First-principles data

[r2SCAN0] rock-salt sodium chloride (Fm-3m, cubic): Γ-point TO mode frequency = 173 1/cm [experimental value: zone-centre TO phonon 164 cm⁻¹ (300 K, reststrahlen frequency)]
[optB88-vdW] CaWO4 (I41/a): longitudinal velocity of sound = 4.66 km s⁻¹, transverse speed of sound = 2.46 km s⁻¹, T_Debye = 345 K [experimental value: longitudinal speed of sound 4.697 km/s (tetragonal, 293 K, Hill average of single-crystal elastic constants), transverse speed of sound 2.472 km/s (tetragonal, 293 K, Hill average of single-crystal elastic constants), Debye temperature 349.1 K (tetragonal, 293 K, from elastic constants, Hill average of measured adiabatic single-crystal elastic constants)]
[r2SCAN+rVV10] alpha-germanium telluride (R3m, rhombohedral): cohesive energy = 3.33 eV per atom [experimental value: cohesive energy 589 kJ/mol (heats of formation)]
[DFT (r2SCAN)] LaAu (Pnma, orthorhombic): cohesive energy = 4.56 eV per atom
[RPBE] bytízite (Cu3SbSe3): formation enthalpy = -0.10 eV per atom [experimental value: formation enthalpy -164 kJ/mol (powder, 298 K, EMF)]
[PBE0] Ba2GdInTe5 (Cmc21): atomic volume = 37.2 Å³ per atom [experimental value: volume 35.32 Å³/atom (153 K, diffraction)]
[r2SCAN+D3] C14 HfMn2 (P63/mmc, hexagonal): formation enthalpy = -0.21 eV per atom [experimental value: formation enthalpy -61 kJ/mol (give or take 0.021, by direct synthesis calorimetry)]
[r2SCAN0] antimony selenoiodide (SbSeI) (Pnma, orthorhombic), lattice parameters and atomic positions from r2SCAN+rVV10: computed minimum vertical gap between the valence and conduction bands = 2.85 eV